VNb<sub>3</sub>N<sub>4</sub> (#166), at 15 GPa | GGA-PBEsol | cell volume per atom: 9.6 A^3/atom
HfZrCl8 (P2), at 8 GPa | vdW-DF-cx | cell volume per atom: 20.7 A^3/atom
Si<sub>7</sub>Ge<sub>3</sub>Sn<sub>4</sub> (#160), at 4.5 GPa | r²SCAN | cell volume per atom: 23.1 A^3/atom
Ge<sub>2</sub>SbGaS<sub>5</sub> (#156) | DFT-LDA | cell volume per atom: 19.4 A^3/atom
elemental selenium (#152), -2% biaxial strain in the (0001) plane | DFT-LDA | cell volume per atom: 22.4 A^3/atom; vs measured: unstrained Se (P3121): volume = 27.26 Å³/atom (diffraction)
In3Ga3Al2N8 (Cm), +3% biaxial strain in the (100) plane | PET-MAD-S 1.6 (machine-learned potential) | cell volume per atom: 13.2 A^3/atom
Mn2Co3Pt3 (Pmm2) | GGA-PBEsol | cell volume per atom: 12.6 A^3/atom
fluorite-type AuGa<sub>2</sub> | SevenNet-0 (machine-learned potential) | cell volume per atom: 20.0 A^3/atom; vs measured: volume = 18.57 Å³/atom (diffraction)
BiInK2I6 (Fm-3m, no. 225) | GGA-PBEsol | cell volume per atom: 46.9 A^3/atom
Cd<sub>2</sub>Ge<sub>2</sub>S<sub>3</sub>Te (#47) | GGA-PBEsol | cell volume per atom: 21.3 A^3/atom
Y<sub>3</sub>GaAlN<sub>5</sub> (#8) | MACE-MPA-0 (machine-learned potential) | cell volume per atom: 12.9 A^3/atom
sodium metaniobate (#33) | DFT-LDA | cell volume per atom: 11.3 A^3/atom; vs measured: NaNbO3 (Pbcm): volume = 11.88 Å³/atom (diffraction)
TiMo (#65) | EAM (force field) (remark: doubtful: it relaxed to a cell whose proportions differ from the given one's by over 8%) | cell volume per atom: 16.5 A^3/atom
GeCO<sub>4</sub> (#216) | LAK | cell volume per atom: 15.2 A^3/atom
CsNiAs2Te7 (C2) | MACE-MPA-0 (machine-learned potential) (remark: doubtful: it relaxed to a cell whose proportions differ from the given one's by over 8%) | cell volume per atom: 35.6 A^3/atom
PtNiSi<sub>2</sub> (#26), -3.6% uniaxial strain along [010] | GGA-PBE | cell volume per atom: 13.7 A^3/atom
elemental iron (#225) | AM05 | cell volume per atom: 9.8 A^3/atom; vs measured: volume = 11.58 Å³/atom (diffraction)
GeSnO<sub>3</sub> (#38), at 7.5 GPa | PET-OMat-S (machine-learned potential) | cell volume per atom: 13.1 A^3/atom
CdBeF<sub>4</sub> (#65) | PET-MAD-S 1.6 (machine-learned potential) | cell volume per atom: 11.1 A^3/atom
CsCl-type CsI (Pm-3m), at 1.5 GPa | DFT-LDA | cell volume per atom: 40.4 A^3/atom; vs measured: CsI (Pm-3m) at ambient pressure: volume = 47.62 Å³/atom (diffraction)
Ti<sub>4</sub>H<sub>5</sub> (#111), -3% biaxial strain in the (001) plane | GGA-PBEsol | cell volume per atom: 8.6 A^3/atom
AlBi2FeO6 (R3) | PET-OMat-S (machine-learned potential) | cell volume per atom: 12.1 A^3/atom
Ir<sub>4</sub>Cd (#166), -1.5% biaxial strain in the (0001) plane | GGA-PBEsol | cell volume per atom: 14.6 A^3/atom
Nb4Co7Ge6 (Im-3m) | GGA-PBEsol | cell volume per atom: 13.2 A^3/atom
Nb3In (Pm-3n) | GGA-PBEsol | cell volume per atom: 18.2 A^3/atom; vs measured: volume = 18.64 Å³/atom (diffraction)
FeHI (#194) | GGA-PBEsol (remark: not the ground state) | cell volume per atom: 18.5 A^3/atom
MgZnO<sub>2</sub> (#156), P3m1 order with 17% unlike pairs | rigid-ion Morse (force field) | cell volume per atom: 11.9 A^3/atom
SbF3 (Fm-3m) | GGA-PBEsol | cell volume per atom: 11.0 A^3/atom; vs measured: SbF3 (Ama2): volume = 16.76 Å³/atom (diffraction)
LiBiS<sub>2</sub> (#123), +2.25% biaxial strain in the (001) plane | CHGNet 0.3.0 (machine-learned potential) | cell volume per atom: 23.0 A^3/atom
Tl2TiF6 (P-3m1) | r²SCAN | cell volume per atom: 16.0 A^3/atom
GaAl (#39) | PBE+D3(BJ) | cell volume per atom: 19.2 A^3/atom
NbW3GeSi7 (Cm, no. 8) | PET-OMat-S (machine-learned potential) | cell volume per atom: 14.2 A^3/atom